Task: estimate the r2SCAN+U+rVV10 result for NH4V(HPO3)2 (#36).
Answer: bulk modulus K 57 GPa

Q: What does r2SCAN+rVV10 give for C18H12ClCu2N4O2 (#40)?
A: The B/G ratio is 2.89, the compressional wave velocity is 3.94 km s⁻¹, the transverse elastic wave velocity vt is 1.92 km s⁻¹, the vm is 2.15 km s⁻¹, the Debye temperature (ΘD) is 297 K and the minimum lattice thermal conductivity κ_min is 0.93 W/m·K.

Q: What does r2SCAN give for ZrPdZn2 (F-43m)?
A: The G-modulus is 31.4 GPa, the E is 87.4 GPa, the Poisson ratio (ν) is 0.39, the crystallographic density Dx is 8.49 g/cm^3, the inverse volume compressibility is 135 GPa and the Ranganathan–Ostoja-Starzewski anisotropy index is 2.9.

Task: estimate the r2SCAN+U result for CuCoAlO4 (#91).
Answer: magnetic moment per atom 0.14 μB/atom

Q: What does r2SCAN give for RuIr3Si2 (#26)?
A: The ε2 at 3 eV excluding the intraband (Drude) term is 20 and the ε2 at 5 eV excluding the intraband (Drude) term is 11.

Q: What does r2SCAN give for PrTl3 (#221)?
A: The σ_abs/V for a small spherical nanoparticle in water at λ = 400–700 nm is 16 μm²/μm³ and the σ_abs/V for a small spherical nanoparticle in water at λ = 700–1350 nm is 3.4 μm²/μm³.

Q: What does r2SCAN give for Y2ScAl (Imm2)?
A: The Al quadrupolar coupling magnitude is 1.40 MHz and the highest-frequency Al NQR line is 0.383 MHz.

Q: What does HSE06 give for Ca2Cu(AsO4)2·2H2O (P21/c)?
A: The theoretical minimum direct band gap is 4.56 eV.

Task: estimate the r2SCAN+rVV10 result for MgTe (#166).
Answer: energy above the convex hull 93 meV per atom, cohesive energy Ec 3.10 eV atom⁻¹, crystallographic density Dx 3.45 g/cm^3 and ΔHf (incl. SOC) -0.927 eV atom⁻¹
When MgTe (P63mc) is measured, the formation enthalpy is -208 kJ/mol (powder, tabulated experimental enthalpy). When MgTe (phase not stated) is measured, the cohesive energy is 2.86 eV per atom (heats of formation). When MgTe (wurtzite, P63mc) is measured, the density is 3.85 g/cm³.

Q: What does r2SCAN give for Ba3Ag2In3 (Cmcm)?
A: The mean atomic volume is 32.7 Å^3/atom.

Task: estimate the r2SCAN+rVV10 result for LiSc2PaSe6 (#146).
Answer: occupation n_3d per Sc atom 1.6, occupation n_6d per Pa atom 2.7, occupation n_5f per Pa atom 1.7, occupied Pa 5f band centre relative to the VBM -0.80 eV, occupation n_4p per Se atom 4.6 and occupied Se 4p band centre relative to the VBM -1.61 eV

Task: estimate the r2SCAN+rVV10 shifted to the HSE06 gap result for C20H26N10O14 (#2).
Answer: refractive index at 589 nm in a direction 15° from the a axis 1.59, n(589 nm, E nearly ⊥ ac) 2.07 and refractive index (589 nm, 22° from c) 2.25